Simulation summary

- Co3Pt (Pm-3m), at 10 GPa: SevenNet-l3i5 (machine-learned potential) average volume per atom 11.6 Å³/atom
- trigonal HfZrTiN3 (P3m1, trigonal): PBEsol average volume per atom 10.8 Å³/atom
- CsRbGeI6 (F-43m): PBEsol average volume per atom 39.5 Å³/atom
- orthorhombic CuScSn2O6 (Amm2, orthorhombic): PBEsol average volume per atom 13.1 Å³/atom
- trigonal ScCu2GaO4 (P-3m1, trigonal): PBEsol average volume per atom 11.8 Å³/atom
- cubic stannic oxide (SnO2) (Fd-3m, cubic), pressure: 1.5 GPa: WC average volume per atom 28.1 Å³/atom; vs measured: SnO2 (P42/mnm) at ambient pressure: volume 11.92 Å³/atom (diffraction)
- trigonal GeSi2 (P-3m1, trigonal), (0001) biaxial strain, ε = -1.2%: PET-MAD-S 1.6 (machine-learned potential) average volume per atom 20.6 Å³/atom
- orthorhombic GaB5As6 (Pmm2, orthorhombic), uniaxial strain ∥ [001]: -1%: r²SCAN average volume per atom 14.9 Å³/atom
- tetragonal FeMn2Ni (P4/mmm, tetragonal): r²SCAN average volume per atom 10.2 Å³/atom
- low cristobalite (silicon dioxide): PBEsol (remark: doubtful) average volume per atom 14.6 Å³/atom; vs measured: volume 14.40 Å³/atom (338 K, diffraction)
- BiSbO2Te2 (Cmmm), at 1.5 GPa: PBE average volume per atom 24.0 Å³/atom
- orthorhombic GaB3SbAs3 (Ima2, orthorhombic), ordered, space group Cm, 42% unlike pairs: MACE-MPA-0 (machine-learned potential) average volume per atom 17.1 Å³/atom
- trigonal Ga2AlSbAs2 (P3m1, trigonal), uniaxial strain ∥ [11-20]: -3%: PBEsol average volume per atom 24.6 Å³/atom
- orthorhombic Hg5ZnP2BiAs (Amm2, orthorhombic): PBEsol (remark: doubtful) average volume per atom 24.7 Å³/atom
- FeB-type manganese monoboride (Pnma, orthorhombic), (001) biaxial strain, ε = +1.5%: PBEsol average volume per atom 8.3 Å³/atom; vs measured: unstrained MnB (Pnma): volume 8.58 Å³/atom (diffraction)
- B4PAs2Sb (R3m): vdW-DF-cx average volume per atom 14.6 Å³/atom